First-principles data

PBE+U predicts that spinel manganese ferrite in Fd-3m has a lattice constant a of 8.642 Å. Measurements on it find a = 8.499 Å (jacobsite, spinel, 298 K, X-ray diffraction).
BLYP predicts that rock-salt SrO in Fm-3m has an isotropic shear modulus of 53.6 GPa, an isotropic Young's modulus of 132 GPa, an isotropic Poisson's ratio of 0.228, an elastic constant C11 of 149 GPa, an elastic constant C12 of 46.6 GPa and an elastic constant C13 of 46.6 GPa. Measurements on SrO (Fm-3m) find a shear modulus of 59 GPa (rocksalt), a Young's modulus of 143 GPa (cubic, polycrystal, 293 K, isotropic average from single-crystal data), a Poisson's ratio of 0.21 (cubic, polycrystal, 293 K), a C11 of 160.1 GPa (cubic, single crystal, 300 K) and a C12 of 43.5 GPa (rock salt, single crystal).
r2SCAN0 gives HgCdSBr in Cmmm a computed band gap of 0.00 eV. In experiments on HgCdSBr (orthorhombic), the band gap is 2.41 eV.
hybrid DFT (HSE06) predicts that delta-aluminum oxyhydroxide in Pmn21 has a computed least direct gap of 7.88 eV.
vdW-DF-cx gives Cr7C3 in Pnma a spin moment of Cr of 0.00 μB.
revPBE+D3 predicts that Sr5Nb4O15 in P-3c1 (remark: of the electrons alone, at long wavelengths) has a refractive index of 2.20 and a birefringence of 0.152.
optB86b-vdW gives NbRh3 in Pm-3m an elastic constant C33 of 424 GPa, an elastic constant C44 of 191 GPa and an elastic constant C66 of 191 GPa.
DD-r2SCANH with spin-orbit coupling gives Tl2CdSnSe4 in I-42m (on the r2SCAN+rVV10 structure) a computed least direct gap of 1.21 eV. Experiment gives it a band gap of 1.32 eV (300 K, optical absorption).
hybrid DFT (HSE06) gives antifluorite Rb2O in Fm-3m a formation energy of -0.85 eV per atom. As measured, Rb2O (Fm-3m) has a formation enthalpy of -339 kJ/mol (298 K).
optB86b-vdW predicts that rocksalt indium monotelluride has a TO phonon at Γ of 86.7 cm⁻¹.
OFR2 gives Al5Co2 in P63/mmc a longitudinal speed of sound of 7.63 km/s, a transverse speed of sound of 4.54 km/s and a Debye temperature of 629 K. As measured, Al5Co2 (P63/mmc) has a Debye temperature of 601 K (single crystal, calorimetric, relaxation calorimetry).
B3LYP gives As2Cd4I3 in Pa-3 a lattice constant a of 13.489 Å. As measured, it has a = 12.993 Å (diffraction).
LC-ωPBE gives CuAlTe2 (copper aluminum ditelluride) in I-42d (structure from r2SCAN with the rVV10 vdW correction) a computed least direct gap of 6.50 eV. As measured, it has a band gap of 2.06 eV.
revTPSS predicts that B2CeCo3 in P6/mmm has a longitudinal speed of sound of 6.81 km/s, a transverse speed of sound of 3.84 km/s and a Debye temperature of 575 K. Experiment gives B2CeCo3 (P6/mmm) a Debye temperature of 278 K (calorimetric, specific heat).
HSEsol gives LuNiC2 in Amm2 a lattice constant a of 3.430 Å, a lattice constant b of 4.421 Å and a lattice constant c of 5.896 Å. Measurements on it find a = 3.45, b = 4.479, c = 5.986 Å (295 K, powder X-ray diffraction, on the paper's own axes).
revPBE predicts that β-iron disilicide has a volume of 12.7 Å³ per atom. When it is measured, the volume is 12.54 Å³/atom (diffraction).
HSE06+D3 gives MnPSe3 in R-3 (remark: D3 may have made this false) a lattice constant a of 6.289 Å and a lattice constant c of 19.415 Å. Experimentally, it has a = 6.394, c = 20.019 Å (100 K).
B3LYP predicts that Bi2Mo3O12 (dibismuth trimolybdenum dodecaoxide) in P21/c has a formation energy of -1.88 eV per atom.
r2SCAN0 gives K2Cd(CN)4 in Fd-3m a lattice constant a of 12.855 Å. When it is measured, a = 12.87 Å (H1_1 (spinel type), diffraction).
r2SCANh gives FeB-type thorium monosilicide a volume of 24.4 Å³ per atom. As measured, it has a volume of 24.08 Å³/atom (diffraction).
rev-vdW-DF2 gives tetragonal KO2 in I4/mmm a formation energy of -1.00 eV per atom. In experiments on it, the formation enthalpy is -0.9829 eV/atom (tetragonal, 298 K).
r2SCANh predicts that calcite-type vanadium borate (structure optimized with r2SCAN+U) has a computed band gap of 1.90 eV.
rVV10 gives PbCl2-type stannous chloride a volume of 26.4 Å³ per atom. Experiment gives it a volume of 26.49 Å³/atom (diffraction).
r2SCAN+rVV10 predicts that Ce7Ni3 in P63mc (remark: it relaxed far from the starting structure) has a spin moment of Ce of 0.43 μB.
r2SCAN+D4 gives 3C-silver a longitudinal speed of sound of 3.80 km/s, a transverse speed of sound of 1.73 km/s and a Debye temperature of 222 K. Experiment gives Ag (Fm-3m) a longitudinal speed of sound of 3640 m/s, a transverse speed of sound of 1.61 km/s (isotropic) and a Debye temperature of 216 K (from elastic constants, from sound velocities).
optB88-vdW predicts that Heusler Ru2TiSn in Fm-3m has a lattice constant a of 6.289 Å.
rVV10 predicts that Heusler CuRh2Sn has a lattice constant a of 6.264 Å. As measured, CuRh2Sn (Fm-3m) has a = 6.146 Å (Heusler).
PBE0 gives α-calcium tetraborate a formation energy of -2.72 eV per atom. In the lab, it shows a formation enthalpy of -798.8 kcal/mol, or -2.887 eV/atom (single crystal, 298 K).
rev-vdW-DF2 predicts that Bi2MnTe4 (manganese bismuth telluride) in R-3m has a lattice constant a of 4.321 Å and a lattice constant c of 41.017 Å. Measurements on Bi2MnTe4 (R-3m) find a = 4.334, c = 40.91 Å (diffraction).
r2SCAN+rVV10 gives monoclinic cerium phosphate a magnetic moment of 0.17 μB per atom.
r2SCAN+D3 predicts that Mn3Sn in P63/mmc has a spin moment of Mn of 3.79 μB. In experiments on it, the ordered moment is 3 μB (hexagonal, AB-stacked breathing kagome, for Mn, neutron diffraction).
revPBE gives α-diplatinum silicide a formation energy of -0.71 eV per atom. In the lab, it shows a formation enthalpy of -213 kJ/mol (298 K).